First-principles data

When InMnVF6 (P312, trigonal) (-3.6% axial strain along [11-20] at fixed cross-section) is calculated with r²SCAN, the net spin moment is 0.78 Bohr magnetons per atom.
We ran PET-MAD-S 1.6 (machine-learned potential) on BSiSbN4 (R3, rhombohedral) and found that its mean atomic volume is 14.7 Å^3/atom.
We ran r²SCAN on Sc8Ru2ZnHg (I4/mmm, tetragonal) (remark: doubtful: it includes the strain energy of another functional's geometry) and found that its ΔE_f is -0.37 eV per atom.
We ran r²SCAN+D4 on C14H4Se12 (P2_1, monoclinic) and found that its hole effective mass (harmonic mean over directions) is 1.048 m_e.
When ZnSiAs2 (I-42d, tetragonal) (at the lattice parameters of SnSiAs2) is calculated with r²SCAN, the reflectance at 589 nm is 46.89 %, the real part of the complex refractive index at 589 nm is 3.458, the optical constant k at λ = 589 nm is 2.484, the real part of the complex refractive index at 193 nm is 1.149 and the optical constant k at λ = 193 nm is 2.179. When unstrained ZnSiAs2 (chalcopyrite, I-42d) is measured, the refractive index is 3.19 (at 10600 nm).
We ran r²SCAN on Zr4NbN4 (I4/m, tetragonal) (at the lattice parameters of Ti4NbN4) and found that its K_0 is 504 GPa.
When LiMgPtPb (F-43m) is calculated with PBEsol, the calculated E_g is 0.00 eV.
When Hf4Ta4MnFe7 (P-43m, cubic) is calculated with PBEsol, the elastic stiffness coefficient c44 is 63.52 GPa, the maximum site-projected spin moment is 0.670 Bohr magnetons, the Poisson's ratio (Voigt–Reuss–Hill average) is 0.341, the speed of sound (longitudinal, polycrystalline) is 4.809 km s⁻¹, the v_t (polycrystal) is 2.363 km s⁻¹ and the Debye temperature Θ_D from the average sound velocity is 325.4 K.
We ran HSE06 on Nb2SnSe6 (C2/m, monoclinic) and found that its calculated E_g is 0.00 eV.
We ran mBEEF on C14H4S12 (P21) (-2.4% uniaxial strain along [100], other dimensions held) and found that its calculated E_g is 1.67 eV.
When Ir8Te5S7 (P1, triclinic) (+1.2% (001) biaxial strain) is calculated with HSE06, the calculated direct band gap is 0.571 eV and the median optical transition energy is 3.058 eV.
We ran LDA on Mg5Pt3 (Cmmm, orthorhombic) (remark: doubtful: it includes the strain energy of another functional's geometry) and found that its ΔE_f is -0.67 eV per atom.
We ran MACE-MPA-0 (machine-learned potential) on CsAgO2 (Pmmm) and found that its ΔE_f is -0.69 eV per atom.
We ran PBEsol+DMFT on NiFe2Se4 (C2/m, monoclinic) (-1.5% (001) biaxial strain) and found that its max. long-lived d moment (PM state) is 1.809 Bohr magnetons, its largest equal-time local magnetic moment of any d shell is 2.396 Bohr magnetons and its quasiparticle mass renormalisation is 3.299.
We ran SCAN on wolframite-type ScTaO4 (P2/c) (+2.4% uniaxial strain along [010], other dimensions held) (remark: doubtful) and found that its hole effective mass (harmonic mean over directions) is 3.348 m_e.
When epsilon-Bi2O3 (Pccn, orthorhombic) (-2.4% (001) biaxial strain) is calculated with r²SCAN, the cell length a is 4.963 Å, the cell parameter along the b axis is 12.39 Å, the lattice parameter c is 5.650 Å, the volumetric mass density is 8.911 g/cm3, the mean distance to the closest neighbouring atom is 2.118 Å and the shortest O–X distance (X in the first shell) is 2.102 Å. Measurements on Bi2O3 (Pccn) find a = 4.955, b = 12.73, c = 5.585 Å (293 K, diffraction, on the paper's own axes). Measurements on unstrained Bi2O3 (α, P21/c) find a density of 9.39 g/cm³.